First-principles data

r2SCAN+D3(BJ) predicts that AgI4 [C2/m] has a volume of 41.5 Å3/atom. MACE-MPA-0 (machine-learned potential) predicts that AuNi3SbSn2 [Cm] (+2% biaxial strain parallel to (001)) has a volume of 18.1 Å3/atom. r2SCAN gives Ba2FeTaO6 [P4/mmm] (P4/mmm order with 33% unlike pairs) a volume of 13.5 Å3/atom. PBEsol predicts that Pt7Zr2 [C2/m] has a volume of 16.5 Å3/atom. r2SCAN gives In2S3Se3Zr2 [Pm] a volume of 24.7 Å3/atom. r2SCAN predicts that AgO2Sc [P3m1] has a volume of 13.1 Å3/atom. PBEsol gives Al2TiN3 [Cmmm] a volume of 8.7 Å3/atom. vdW-DF2 predicts that AgH6IrLi2 [P-3m1] (-0.5% biaxial strain parallel to (0001)) has a volume of 11.6 Å3/atom. PBEsol gives PZO (PbZrO3) [I4/m] (under 5 GPa pressure) a volume of 15.0 Å3/atom. In the lab, PbZrO3 (Pbam) at ambient pressure shows a volume of 14.27 Å³/atom (100 K, diffraction). PET-OMat-S (machine-learned potential) predicts that BaCrS2 [P4/nmm] has a volume of 24.6 Å3/atom. MACE-MPA-0 (machine-learned potential) predicts that Cs2GeCl3Br [I4mm] has a volume of 37.1 Å3/atom. PET-MAD-S 1.6 (machine-learned potential) gives AlCTiW [P-6m2] a volume of 13.4 Å3/atom. r2SCAN+D3(BJ)-ATM gives C8H8BrNO2 [P2_1] (under 2 GPa pressure) a volume of 9.2 Å3/atom. In experiments on C8H8BrNO2 (P21) at ambient pressure, the volume is 10.97 Å³/atom (296 K, diffraction). PET-OMAD-S+D3(BJ) (machine-learned potential) gives GaIn3Se3Te [Pm] (Pm ordering, 39% unlike pairs) a volume of 27.6 Å3/atom. BEEF-vdW gives AgAu [I4_1/amd] (starting from the I41/amd structure) a volume of 18.6 Å3/atom. PBEsol predicts that GeSiTi [Fdd2] (+2% uniaxial strain parallel to [100]) has a volume of 14.9 Å3/atom.